First-principles data

A (111)-oriented surface of L12 Au3Pd in Pm-3m, no. 221 (4.7 Å film) was studied in PBE, where its avg. NN distance r_NN equals 2.843 Å, its vertical distance between the film's topmost and bottommost nuclei equals 2.504 Å and its shortest interatomic contact equals 2.843 Å. Within PBE, Cu2O3Sr in Pmmn, no. 59 is found to have a density of states within about 0.4 eV of the Fermi energy of 0.309 states/eV per atom. Within PBE+D3(BJ), a sheet of InTeI in P21/c (2 layers) is found to have a m_h* (harmonic average over directions) of 3.014 m_e. A (010)-oriented surface of MgSi in P-1, no. 2 (17.3 Å film) was studied in PBEsol, where its density of states within about 0.2 eV of the Fermi energy equals 0.310 states/eV per atom. A (001) film of YN (about 7 Å thick, with Sc for the outermost Y) was studied in HSE03, where its computed direct gap E_g,dir equals 1.012 eV. A neutral Vac_Au center in gold (Au) in Im-3m, no. 229 (32-atom cell) was studied in PBE, where its density of states within about 0.4 eV of the Fermi energy equals 0.287 states/eV per atom. ordered Hf0.25Zr0.75O2 in P-4m2, no. 115 was studied in PBE, where its computed maximum gap around the Fermi energy equals 4.144 eV and its computed ε(lowest unoccupied) − ε(highest occupied) equals 4.144 eV. Within r2SCAN, a sheet of BaTe6Zr in Amm2, no. 38 (1 layer) (remark: doubtful) is found to have a workfunction of 4.5 eV. Within PBE, the (11-20) surface of Hf3ZrCN3 in R3m (6.5 Å film) is found to have an avg. NN distance r_NN of 2.148 Å, a vertical distance between the film's topmost and bottommost nuclei of 4.833 Å and a shortest interatomic contact of 2.098 Å. Within r2SCAN, C2Hf2NTi in I4mm, no. 107 is found to have a density of states within about 0.4 eV of the Fermi energy of 0.224 states/eV per atom. Experimentally, Mo (Im-3m) has a volume of 15.57 Å³/atom (diffraction). Within optB88-vdW, body-centered cubic molybdenum is found to have an atomic volume of 16 Å^3/atom. Within HSE06, a (111) film of calcium difluoride (CaF2) (about 9 Å thick) is found to have a computed direct gap E_g,dir of 8.830 eV. A (101)-oriented surface of CsMn2P2 in I4/mmm, no. 139 (10.9 Å film) was studied in PBEsol, where its workfunction equals 3.8 eV. Within LDA, a (11-20)-oriented surface of N2SZr2 in P6_3/mmc, no. 194 (3.6 Å film) is found to have a computed direct gap E_g,dir of 0.915 eV. A neutral Pd-on-Pt antisite (site 2 of 2) in PtPd2NiSi4 in Pm (32-atom cell, from the pure elements) was studied in optB88-vdW (remark: doubtful: it includes the strain energy of another functional's geometry), where its E_form equals 0.3 eV. A neutral O_i center in HfO8SiZr2 in I-4, no. 82 (24-atom cell) was studied in PBEsol, where its largest displacement of a host atom equals 0.432 Å. A (10-10)-oriented surface of AgCaP in P-62m, no. 189 (6.0 Å film) was studied in PBE+D3(BJ) (remark: doubtful), where its workfunction equals 2.8 eV. I6PbSrTl2 in C2/m, no. 12 was studied in r2SCAN, where its ΔH_mix relative to TlPbI3 (Cmcm) and TlSrI3 (Cmcm) equals 1.217 meV atom⁻¹. In3Al3Sb5P in Cm was studied in HSE06 (remark: doubtful: it includes the strain energy of another functional's geometry), where its ΔH_mix relative to InAlSb2 (R3m) and InAlP2 (R3m) equals 10.97 meV atom⁻¹. Within PBE, an O_B center (site 6 of 8) in ordered W0.75Mo0.25B2 in P3m1, no. 156 (3.12% O) is found to have a density of states within about 0.4 eV of the Fermi energy of 0.307 states/eV per atom. Al2CdIn2MgS8 in Imm2, no. 44 was studied in r2SCAN, where its ΔH_mix relative to MgCdIn4S8 (F-43m) and MgCdAl4S8 (F-43m) equals 18.66 meV atom⁻¹. Within HSE03, Al5GaN6 in P3m1 is found to have a computed maximum gap around the Fermi energy of 4.575 eV and a computed ε(lowest unoccupied) − ε(highest occupied) of 4.575 eV. Ge2Ni3PtSi2 in Pm, no. 6 was studied in PBE, where its atomic volume equals 14 Å^3/atom. A neutral Vac_Ge center in phenacite-type germanium(IV) nitride (28-atom cell) was studied in HSE06, where its total spin moment per cell equals 4 Bohr magnetons and its maximum local spin moment equals 0.806 Bohr magnetons. A Li_Hg center in HgS3SeZn3 in P3m1, no. 156 (1 in 4) was studied in LDA, where its computed maximum gap around the Fermi energy equals 0.482 eV and its computed ε(lowest unoccupied) − ε(highest occupied) equals 0.000 eV. GeN4SiSn in Pm, no. 6 was studied in HSEsol, where its computed maximum gap around the Fermi energy equals 2.793 eV and its computed ε(lowest unoccupied) − ε(highest occupied) equals 2.793 eV. Pb substituting for Mo in MoGaAs in I4mm (20% Pb) was studied in PBEsol, where its density of states within about 0.4 eV of the Fermi energy equals 0.470 states/eV per atom. GeSb2Se2Te2 in R3m, no. 160 was studied in HSE06, where its computed band gap equals 0.5 eV. PtSe4Sn in P-3m1, no. 164 was studied in PBE+D3(BJ), where its unit-cell edge length a equals 3.810 Å and its length of lattice vector c equals 10.73 Å. GePtRuSi in P2_1, no. 4 was studied in r2SCAN, where its computed band gap equals 0.0 eV. Within LAK, CoF4Mn in Cmm2, no. 35 is found to have a maximum local spin moment of 4.617 Bohr magnetons. Within PBE+D4, a sheet of Ga4Se3S (remark: doubtful) is found to have a VBM depth below vacuum of 5.8 eV.